Computed values

## SrIBr (strontium bromide iodide) (P2₁/c, No. 14)
r2SCAN+rVV10 results
density: 4.52 g/cm³
energy above competing phases: 22 meV/atom
cohesive energy: 3.82 eV/atom

## NpCr₃Cs₂O₁₂ (R3, No. 146)
r²SCAN results
remark: the magnetic order is undecided
largest atomic moment: 2.63 μB
magnetisation: 0.12 T
lead of parallel spins over the best other order: 0.0 meV per magnetic atom

## Sn₂Ga₄Mn₆Sc (P6/mmm, No. 191)
r²SCAN results
volume: 16.4 Å³ per atom

## MgSrRb₂P₂ (Ibam, No. 72)
r2SCAN+rVV10 results
calculated band gap: 1.55 eV

## TcMnCl₅ (C2/m, No. 12)
r2SCAN+U+rVV10 results
density: 3.37 g/cm³
energy above competing phases: 41 meV/atom

## Co₃Mg₂O₆ (C2/m, No. 12)
HSE06 results
calculated least direct gap: 3.16 eV

## CaBa₂F₆ (Immm, No. 71)
r²SCAN results
magnetic moment: 0.00 μB per atom

## InEu (Pm3̄m, No. 221)
r²SCAN results
largest atomic moment: 6.91 μB
magnetisation: 0.00 T
size of the spin polarisation at Fermi level: 0.0 %
lead of parallel spins over the best other order: -16 meV per magnetic atom

## In2TeS2 (Cmc21)
r2SCAN+rVV10 results
density: 4.75 g/cm³
cohesive energy: 3.39 eV/atom

## CuCo₂O₄ (copper cobaltite) (Imma, No. 74)
HSE06 results
band gap by HSE06: 1.13 eV
expt.: CuCo2O4 (spinel, Fd-3m): optical gap 1.38 eV (powder, direct transition, 32 nm crystallites, diffuse reflectance)

## Cd(VO)2(PO4)2 (P21/c)
r2SCAN+U results
remark: the magnetic order is undecided
largest atomic moment: 0.73 μB
magnetisation: 0.13 T

## Mn₅Co₃Li₂Se₁₀ (C222, No. 21)
r²SCAN results
volume: 23.1 Å³ per atom

## AgNbO₃ (silver niobate) (P6̄2m, No. 189)
r²SCAN results
magnetic moment: 0.00 μB per atom

## N2S5F2 (P1)
r2SCAN+rVV10 results
calculated least direct gap: 1.82 eV

## ZnPb₂F₆ (C2/c, No. 15)
HSE06 results
formation energy: -2.42 eV per atom

## Rh₁₅Sm₂ (R3̄m, No. 166)
GGA-PBE results
shear modulus: 87 GPa
Young's modulus: 227 GPa

## rhombohedral holmium oxyfluoride
HSE06 results
remark: 4f levels left out
calculated least direct gap: 6.80 eV

## tetragonal dimolybdenum boride, nonmagnetic calculation
r²SCAN results
density: 9.24 g/cm³
cohesive energy: 6.14 eV/atom
states at Fermi level: 0.66 per eV per atom
expt.: Mo2B (I4/mcm): density 9.3 g/cm³

## Cu₆Eu₂P₅ (I4/mmm, No. 139)
r²SCAN results
volume: 15.3 Å³ per atom
expt.: volume 15.72 Å³/atom (293 K, diffraction)

## Pt₄Lu₃ (R3̄, No. 148)
r²SCAN results
density: 16.05 g/cm³
energy above competing phases: -19 meV/atom
cohesive energy: 6.43 eV/atom
states at Fermi level: 0.33 per eV per atom

## AlLi₂BO₄ (I4̄, No. 82)
r2SCAN+U results
magnetic moment: 0.00 μB per atom

## V₃Fe₂O₈ (Cm, No. 8)
r2SCAN+U results
density: 4.69 g/cm³
energy above competing phases: 29 meV/atom

## Pd₃Cs₂Se₅ (P6̄m2, No. 187)
HSEsol results
formation energy: -0.77 eV per atom

## Be₆B₂O₉ (C2, No. 5)
r²SCAN results
shear modulus: 166 GPa
Young's modulus: 400 GPa

## RuYGe (Pnma, No. 62)
r²SCAN results
density: 7.80 g/cm³
cohesive energy: 5.53 eV/atom
states at Fermi level: 0.77 per eV per atom

## InTl₄Br₅ (R3̄m, No. 166)
r2SCAN+rVV10 results
formation energy: -0.90 eV per atom

## Pa₃Ba₂Cs₃O₁₁ (P4/mmm, No. 123)
r²SCAN results
formation energy: -3.20 eV per atom

## ReOsAl2 (P4/nmm)
r²SCAN results
magnetic moment: 0.00 μB per atom

## Si₃As₄S₁₂ (P23, No. 195)
HSE06 results
calculated band gap: 1.54 eV

## NiVAs (Pnma, No. 62)
PBEsol+DMFT at 600 K with a fixed double counting results
magnetic ions' share of the states at the poorer edge of the gap by DMFT, taken as 0 if there is no gap or a wide band sets it: 0.0 %

## Zr₆SiSb₂ (P6̄2m, No. 189)
r²SCAN results
magnetic moment: 0.00 μB per atom

## MgCuLuTe₃ (R3m, No. 160)
r²SCAN results
magnetic moment: 0.00 μB per atom